First-principles data

crystal & space group & case & method & remark & result & measured \\
\hline
CuAuBi₂Te₆ & Cm & - & r²SCAN & - & cell volume per atom 33.5 Å³/atom & - \\
VNi2Si3 & Ibam & - & HSE06 & doubtful: it includes the strain energy of another functional's geometry & heat of formation -0.25 eV atom⁻¹ & - \\
Lu₂RuIr & Fm3̄m & at the lattice parameters of Sc₂RuIr & MACE-MPA-0 (machine-learned potential) & - & polycrystalline longitudinal elastic wave velocity vl 4.685 km/s; transverse wave speed cT in a polycrystalline solid 2.440 km/s; θD from elastic constants 318.6 K & - \\
Ge2Te5 & C2/m & - & GW (G0W0@HSE06) & - & theoretical minimum vertical band gap 0.754 eV & - \\
TaNb₂Ni₂Al₇ & Cm & +1.5% strain applied along the [010] axis & r²SCAN & - & cell parameter a 13.51 angstrom; b 5.474 angstrom; c-axis lattice parameter 4.914 angstrom; ρ 6.165 g/cm3; ⟨dNN⟩ 2.646 angstrom; distance from aluminum to the closest atom in its first coordination shell 2.591 angstrom & - \\
AgAu4SbSn2 & Pmm2 & - & GGA-PBEsol & - & ρ 12.41 g/cm3; ⟨dNN⟩ 2.781 angstrom; cell parameter a 5.471 angstrom; b 6.628 angstrom; c-axis lattice parameter 4.629 angstrom; average nearest-neighbor distance at the 12-coordinate Sb site 3.188 angstrom & - \\
Mn₃Pd & P4̄m2 & - & MACE-MPA-0 (machine-learned potential) & doubtful & polycrystalline shear modulus in the Voigt-Reuss-Hill approximation 57.85 GPa; E_VRH 145.4 GPa; highest zone-center phonon frequency of the computed cell 208.0 cm-1; Poisson's ratio (Voigt–Reuss–Hill average) 0.257; polycrystalline longitudinal elastic wave velocity vl 4.631 km/s; transverse wave speed cT in a polycrystalline solid 2.650 km/s & - \\
Pd8Ge & I4/mmm & - & HSE12 & - & theoretical bandgap 0.00 eV & - \\
RuAsSe & P2₁ & biaxially strained by +3% in the (001) plane, cell otherwise fixed & PET-OMAD-S (machine-learned potential) & - & strain-induced change in total energy 32.23 meV atom⁻¹; ⟨σ∥⟩ (tension positive) 9.179 GPa & - \\
Ti2AlC MAX phase & P63/mmc & - & PET-OMat-S (machine-learned potential) & - & polycrystalline shear modulus in the Voigt-Reuss-Hill approximation 111.2 GPa; E_VRH 261.7 GPa; c11 291.1 GPa; c12 68.12 GPa; c13 48.59 GPa; c33 299.8 GPa & shear modulus = 118 GPa (polycrystal, ultrasonic speeds of sound), Young's modulus = 277 GPa (polycrystal, ultrasonic speeds of sound) \\
C₆H₈FNSe₂ & P4₁ & - & HSEsol & - & theoretical bandgap 3.83 eV & - \\
Ga₄NAs₃ & Cm & pressure: 5 GPa & LDA & - & near-Fermi-level density of states (DOS, window half-width ≈ 0.2 eV) 0.050 states/eV per atom & - \\